Computed values

alpha-quartz SiO2 (space group P3221) was studied in hybrid DFT (HSE06), where its calculated direct band gap equals 8.033 eV. Measurements on SiO2 (P42/mnm) find an optical gap of 8.75 eV (single crystal, 290 K, optical absorption threshold).

Within PBEsol+U, Hg₂ZnMg₃S₄Se₂ (space group P1, #1) is found to have a calculated direct band gap of 1.479 eV.

PdY₄O₇ (space group C2/m, #12) (on the lattice of La4PdO7) was studied in DFT (PBEsol) (remark: doubtful: the gap is so narrow that the bands may be crossed or inverted), where its calculated direct band gap equals 0.611 eV.

Mo₄La₂O₁₅ (space group P2₁/c, #14) (+1% biaxial strain in the (001) plane) was studied in optB88-vdW, where its calculated direct band gap equals 3.260 eV.

Within DFT (PBEsol), Yb₂O₂S (space group P-3m1, #164) (at 3 GPa) (remark: 4f levels left out) is found to have a calculated direct band gap of 3.138 eV.

C₆H₆Se₆ (space group P2₁/c, #14) was studied in HSE06+D3(BJ), where its calculated direct band gap equals 2.921 eV and its directional harmonic mean hole mass ⟨1/mh*⟩⁻¹ equals 1.527 m0.

Al3Se2S (space group P3m1) was studied in DFT (LDA), where its calculated direct band gap equals 2.104 eV.

A two-dimensional crystal of ScSb₃Se₄Te₂ (+3% uniaxial strain in its plane, at right angles to a shortest lattice vector, other dimensions held) was studied in LAK, where its calculated direct band gap equals 1.512 eV.